DFT results

Within SevenNet-l3i5 (machine-learned potential), the (010) surface of LaZn2GaGe (Imm2) (8.6 Å film) is found to have a γ_surf of 0.6 J/m^2.

Within r²SCAN, a neutral interstitial H atom (H_i) in Sc3Au2CuZn3 (P31m) (supercell size: 27 atoms, reference: pure elements) is found to have a defect formation energy of -0.1 eV.

RbKCu2H4 (F-43m) was studied in LDA (remark: doubtful), where its conduction-band effective mass equals 0.36 m_0.

Within r²SCAN, ZrTiGeSi3 (C2221) is found to have a density of states N(E) averaged over approximately EF ± 0.4 eV of 0.354 states/eV per atom.

Neutral Pt on the Mg site (PtMg) in Mg2Pt3Ga2 (R-3m) (supercell size: 28 atoms, reference: pure elements) was studied in HSE06 (remark: doubtful: it includes the strain energy of another functional's geometry), where its defect formation energy equals 1.2 eV.

Within GGA-PBEsol, the (10-10) surface of Au7Cu2 (P-62m) (13.3 Å film) is found to have a γ_surf of 1.3 J/m^2.

A neutral Rb vacancy in Rb2Zn3O4 (C2/c) (36-atom cell, from the pure elements) was studied in r²SCAN, where its defect formation energy equals 3.0 eV.

the copper indium telluride(100) surface (Pmn21) (t_film = 11.0 Å) was studied in HSE06, where its VBM depth below vacuum equals 5.2 eV.

Within r2SCAN+D3(BJ), a neutral vacant Pt site (VPt) in Ir3PtGe4 (Pm) (periodic cell with 32 atoms) is found to have a density of states N(E) averaged over approximately EF ± 0.4 eV of 0.344 states/eV per atom.

Within HSE06, Mg substituting for Al (MgAl) in Cu3Al (Pmmn) (1 of 8 replaced) is found to have an energy of substitution of 0.5 eV.

Within sX-LDA, the Be3ZnCd2Se3Te3(10-10) surface (P31m) (t_film = 12.2 Å) is found to have a VBM depth below vacuum of 6.0 eV.

Within r²SCAN, ScBi2S4Cl (C2/m) is found to have a direction-averaged hole mass mh (harmonic mean) of 0.658 m_0.

Within TM, the AgZn2AlSe4(100) surface (I-42m) (t_film = 14.4 Å) is found to have an E_vac − E_CBM of 4.7 eV.

The (11-20) surface of KLaS2 (R-3m) (4.2 Å film) was studied in GGA-PBEsol, where its γ_surf equals 0.6 J/m^2.

Within PET-OMat-S (machine-learned potential), Ca4Cu6AlInSn8 (I-42m) is found to have a cell volume per atom of 23 Å^3/atom.

Within r²SCAN, the Nb3B4(010) surface (Immm) (t_film = 4.9 Å) is found to have a work function Φ of 4.4 eV. As measured, Nb3B4 (Immm) has a work function of 3.88 eV (extrapolated to 0 K from linear high-temperature dependence).

Hf substituting for Zr (HfZr) in ZrPdSi (Pnma) (1 of 8 replaced) was studied in GGA-PBEsol, where its energy of substitution equals 0.2 eV.

Within r²SCAN, neutral Pt on the Ni site (PtNi) in Pt4Ni3 (R3) (periodic cell with 28 atoms) is found to have a mean radial displacement of the defect's first coordination shell (positive outward) of 0.034 angstrom and a greatest distance moved by any host atom of 0.099 angstrom.

Within WC, a neutral Ga interstitial in In6GaN2As5 (R3m) (42-atom cell) is found to have a density of states N(E) averaged over approximately EF ± 0.4 eV of 0.121 states/eV per atom.

Li substituting for Cd (LiCd) in B1 cadmium selenide (1 of 16 replaced) was studied in GGA-PBEsol, where its density of states N(E) averaged over approximately EF ± 0.4 eV equals 0.409 states/eV per atom.

A nanosheet of DySI (Pmmn) (1 layer thick) was studied in PET-OMat-S+D3(BJ) (machine-learned potential) (remark: not the ground state), where its cleavage energy equals 0.2 J/m^2.

A neutral vacant Te site (VTe) in tetragonal rubidium hexaiodotellurate (periodic cell with 36 atoms) was studied in HSE06 (remark: doubtful: the cell, or its vacuum, may be too small for this result), where its calculated widest gap in the density of states around EF equals 1.201 eV and its calculated electronic gap between occupied and empty levels equals 1.201 eV. When undoped Rb2TeI6 (P4/mnc) is measured, the optical gap is 1.46 eV (300 K, diffuse reflectance).

Within MACE-MPA-0 (machine-learned potential), a neutral Zn vacancy (site 3 of 3) in MgCd2Zn3Se6 (Cm) (36-atom cell, from the pure elements) is found to have a defect formation energy of 2.3 eV.

the CoIn2(100) surface (Fddd) (t_film = 3.9 Å) was studied in HSE06, where its calculated band gap Eg equals 0.0 eV.

Within MS-PBEl, Pt substituting for Rh (PtRh) (next to 6 Lu and 3 Sn) in LuRhSn (P31m) (1 of 9 replaced) (remark: doubtful: it includes the strain energy of another functional's geometry) is found to have an energy of substitution of -0.8 eV.

Within EAM (force field), FePt2Ni6 (C2/m) is found to have a shear modulus (VRH average) of 59.90 GPa, an E_VRH of 162.0 GPa, a Voigt-Reuss-Hill Poisson ratio ν_VRH of 0.352, a longitudinal acoustic velocity (polycrystalline average) of 4.534 km s⁻¹, a shear sound speed (polycrystalline) of 2.166 km s⁻¹ and an elastic Debye temperature θD of 321.0 K.

Ba3Au (R-3m) was studied in GGA-PBEsol, where its single-crystal elastic constant C13 equals 6.41 GPa, its single-crystal elastic constant C33 equals 19.98 GPa, its single-crystal elastic constant C44 equals 4.93 GPa, its Voigt-Reuss-Hill Poisson ratio ν_VRH equals 0.296, its longitudinal acoustic velocity (polycrystalline average) equals 1.968 km s⁻¹ and its shear sound speed (polycrystalline) equals 1.059 km s⁻¹.

Nb7Fe6 μ phase was studied in MEAM (force field), where its cell volume per atom equals 15 Å^3/atom.

Within HSE06, a thin film exposing the (001) face of Fe3Co4 (≈10-Å-thick layer, film plane {100} in the underlying cubic frame) is found to have a total magnetic moment per atom of 2.3 μB/atom.

the α-PbCl2-type manganese(II) fluoride(001) surface (t_film = 10.3 Å) was studied in HSEsol (remark: not the ground state; doubtful: it includes the strain energy of another functional's geometry), where its γ_surf equals 0.3 J/m^2.

Within MS-PBEl, Rb2LiVF6 (Fm-3m) is found to have a spin polarization near the Fermi level of 100 % and a maximum atom-resolved spin moment of 1.901 μB.

Within LDA, In substituting for Mg (InMg) in MgHgSi2P4 (I-4) (1 of 8 replaced) is found to have a calculated widest gap in the density of states around EF of 1.372 eV and a calculated electronic gap between occupied and empty levels of 0.000 eV.